PET-OMAD-S (machine-learned potential) predicts that VWBC (space group Pm) has a mean atomic volume of 9.2 Å³/atom.

DFT (r2SCAN) predicts that Rb8Na4BiAs3 (space group Imm2) has a mean atomic volume of 37.8 Å³/atom.

DFT (r2SCAN) gives MgPd6Ag5 (space group Cmmm) a mean atomic volume of 15.9 Å³/atom.

PET-MAD-S 1.6 (machine-learned potential) predicts that Hg2SnSiAs4 (space group Fmm2) has a mean atomic volume of 26.3 Å³/atom.

DFT (PBEsol) gives Co3Ag3Cu (space group R3m) a mean atomic volume of 13.4 Å³/atom.

DFT (r2SCAN) predicts that Ca4Au6In2Al7Ga (space group I-42m) has a mean atomic volume of 20.8 Å³/atom.

PET-MAD-S 1.6 (machine-learned potential) predicts that NaLi2Sb (space group Fm-3m) has a mean atomic volume of 19.5 Å³/atom.

DFT (PBEsol) gives Na2LiRhH6 (space group Fm-3m) a mean atomic volume of 9.3 Å³/atom.

r2SCAN+D3(BJ) gives In2Al3P3As2 (space group Cm) a mean atomic volume of 23.1 Å³/atom.

r2SCAN+rVV10 gives Ni6Zn8Ga (space group R-3) a mean atomic volume of 13.3 Å³/atom.

rev-vdW-DF2 gives AgP2BiSe6 (space group R-3) a mean atomic volume of 25.7 Å³/atom. Measurements on AgP2BiSe6 (R-3) find a volume of 25.30 Å³/atom (293 K, diffraction).

hybrid DFT (HSE06) gives Cs4Co2SeS3F2 (space group Cm) a mean atomic volume of 22.7 Å³/atom.

r2SCAN+D4 gives ZnInNO (space group Pmc21) a mean atomic volume of 13.5 Å³/atom.

MS0 gives MgLa6Sn (space group P4/mmm) a mean atomic volume of 32.1 Å³/atom.

HISS predicts that Pt2Pd3Cu (space group P4/mmm) has a mean atomic volume of 14.4 Å³/atom.

PET-MAD-S 1.6 (machine-learned potential) predicts that ZrNH (space group P4/nmm) has a mean atomic volume of 11.8 Å³/atom.

DFT (r2SCAN) gives Sc4PAsSb2 (space group Imma) a mean atomic volume of 22.5 Å³/atom.

MACE-MPA-0 (machine-learned potential) predicts that Mn3FeCoGe3 (space group P6322) has a mean atomic volume of 13.0 Å³/atom.

DFT (r2SCAN) gives CsZnI3 (space group C2/m) a mean atomic volume of 45.1 Å³/atom.

DFT (PBEsol) predicts that CoPd8 (space group I4/mmm) has a mean atomic volume of 14.2 Å³/atom.

DFT (PBEsol) gives NaSc2NbN4 (space group Fmm2) a mean atomic volume of 11.3 Å³/atom.

mBEEF predicts that TiFeAs (space group P-62m) (remark: doubtful: the cell isn't fully relaxed) has a mean atomic volume of 13.0 Å³/atom.

DFT (PBEsol) predicts that LiPtSn (space group F-43m) has a mean atomic volume of 19.2 Å³/atom.

r2SCAN+rVV10 gives MoCoGa (space group F-43m) a mean atomic volume of 14.4 Å³/atom.

hybrid DFT (HSE06) predicts that V2ZnHg3Ga2 (space group Fmmm) has a mean atomic volume of 16.7 Å³/atom.

hybrid DFT (HSE06) predicts that strontium hydride fluoride (space group P4/nmm) has a mean atomic volume of 16.6 Å³/atom.

MACE-MPA-0 (machine-learned potential) predicts that Nb4AlB (space group P4/mcc) has a mean atomic volume of 15.9 Å³/atom.

PET-OMAD-S (machine-learned potential) predicts that HfTiN2 (space group R-3m) has a mean atomic volume of 10.4 Å³/atom.

r2SCAN+SOC predicts that TaPt (space group P4/mmm) has a mean atomic volume of 16.1 Å³/atom.

MACE-MPA-0 (machine-learned potential) gives Ni2AuIn (space group Fm-3m) a mean atomic volume of 14.8 Å³/atom.

MACE-MPA-0 (machine-learned potential) predicts that La2Cu3Pd3Ni4 (space group Cmmm) has a mean atomic volume of 16.3 Å³/atom.

EAM (force field) gives TaNi2Au (space group Fmmm) a mean atomic volume of 14.0 Å³/atom.